NbVN2 (space group Imm2), +2.4% uniaxial strain along [001], other dimensions held / DFT (r2SCAN) / density of states within about 0.2 eV of the Fermi energy 0.120 states/eV per atom / E<sub>strain</sub> 10.10 meV atom⁻¹ / uniaxial tensile stress (negative in compression) 13.54 GPa
2H-WSe2 (space group P63/mmc), +2.25% biaxial strain in the (0001) plane / rev-vdW-DF2 / calculated minimum direct energy gap 1.264 eV; vs experimental value: unstrained WSe2 (P63/mmc): smallest direct gap = 1.69 eV (0 K, reflectance of the A exciton)
SrRu<sub>2</sub>O<sub>6</sub> (space group P-31m), under biaxial strain of -4.5% in the (0001) plane / PBEsol+DMFT / calculated E<sub>gap</sub> 0.00 eV; vs experimental value: unstrained SrRu2O6 (P-31m): band gap = 0.4 eV (single crystal, 10 K, Ru L3 RIXS)
magnesium metasilicate post-perovskite (space group Cmcm), under uniaxial strain of +2% in the [010] direction, other dimensions fixed / r²SCAN+D4 / E<sub>strain</sub> 4.358 meV atom⁻¹ / uniaxial tensile stress (negative in compression) 8.543 GPa
FeAlGa (space group Fdd2) / SevenNet-0 (machine-learned potential) / mean atomic volume 13.0 A^3/atom
RbAg<sub>2</sub>F<sub>3</sub> (space group Immm) / DFT (LDA) / mean atomic volume 15.7 A^3/atom
cubic perovskite calcium ferrate(IV), in the SrFeO<sub>3</sub> lattice / HSE12 / calculated E<sub>gap</sub> 0.00 eV
KNaPH (space group P3m1) / MACE-MPA-0 (machine-learned potential) (remark: without LO-TO splitting) / highest Γ-point phonon frequency 1983 cm-1
ordered LiGaSTe<sub>0.5</sub>Se<sub>0.5</sub> (space group C2) / DD-RSH-CAM+SOC / calculated E<sub>gap</sub> 3.71 eV
ZrNiSi (space group Pnma), in the ZrPtSi lattice / OFR2 / density of states within about 0.4 eV of the Fermi energy 0.518 states/eV per atom
LaAgSi (space group I4<sub>1</sub>md), under biaxial strain of +1.2% in the (001) plane / DFT (r2SCAN) / mean atomic volume 24.2 A^3/atom
lithium zinc phosphate (space group I-4), uniaxial [100] strain of -1% / hybrid DFT (HSE06) / calculated minimum direct energy gap 7.159 eV